Simulation summary

| crystal | space group | system | theory | remark | result | measured |
|---|---|---|---|---|---|---|
| RbHS | Cmcm | - | r2SCAN | without LO-TO splitting | ω_max(Γ) 2637 cm^-1 | - |
| ordered TaZr0.25Ti0.75Si | C2/m | - | PET-OMat-S (machine-learned potential) | - | shear modulus (VRH average) 87.81 GPa; polycrystalline Young's modulus (Hill) 222.7 GPa; highest Gamma-point phonon wavenumber of the calculated cell 410.7 cm^-1; E_mix (ref. TaTiSi and TaZrSi, both I4/mmm) 9.276 meV atom⁻¹; Poisson's ratio νH in the Hill approximation 0.268; longitudinal acoustic velocity (polycrystalline average) 5.505 km/s | - |
| ZnInAlO4 | Imma | - | PET-MAD-S 1.6 (machine-learned potential) | - | shear modulus (VRH average) 81.50 GPa; polycrystalline Young's modulus (Hill) 211.4 GPa; Poisson's ratio νH in the Hill approximation 0.297; longitudinal acoustic velocity (polycrystalline average) 6.955 km/s; vt (polycrystal) 3.740 km/s; elastic Debye temperature θD 558.3 K | - |
| InMg2AgO4 | I-42m | - | HSE06 | - | formation energy -1.81 eV/atom | - |
| SnCa3Te4 | I-42m | - | HSE06 | - | V/N 44.9 Å³/atom | - |
| ordered W0.75Mo0.25SO | Pm | -3% uniaxial strain along [100], other dimensions held | BEEF-vdW | - | E_strain 14.89 meV atom⁻¹; applied uniaxial stress (σ > 0 for tension) -10.00 GPa | - |
| lonsdaleite Si | - | +1% uniaxial strain along [0001] | GFN1-xTB (tight binding) | - | E_strain 1.041 meV atom⁻¹; applied uniaxial stress (σ > 0 for tension) 1.513 GPa | - |
| LuNaTe2 | P-3m1 | - | PBE0 | - | calculated smallest valence-to-conduction band gap at the same k-point 3.572 eV | - |
| NbLa2KO6 | C2/m | +1% biaxial strain in the (001) plane | HSE06 | - | calculated electronic band gap 5.30 eV | - |
| Li3As | Pm-3n | - | WC | - | V/N 14.8 Å³/atom | Li3As (P63/mmc): volume = 16.27 Å³/atom (diffraction) |
| AlPtMg2 | P63/mmc | - | LDA | - | formation energy -0.73 eV/atom | - |
| HfH2SeS | C2/m | - | TASK | doubtful | reciprocal of the direction-averaged inverse hole effective mass 0.360 m_e | - |
| SiAsS | P-1 | - | PET-MAD-S 1.6+D3(BJ) (machine-learned potential) | - | shear modulus (VRH average) 10.80 GPa; polycrystalline Young's modulus (Hill) 27.91 GPa; Poisson's ratio νH in the Hill approximation 0.292 | - |
| Mo5Nb | Cmmm | - | PBEsol | - | bulk modulus 264 GPa | - |
| RhSi2 | Fm-3m | - | PBEsol | - | calculated electronic band gap 0.00 eV | - |
| ZnLaSi3 | I-4m2 | - | PBEsol | - | bulk modulus 87 GPa | - |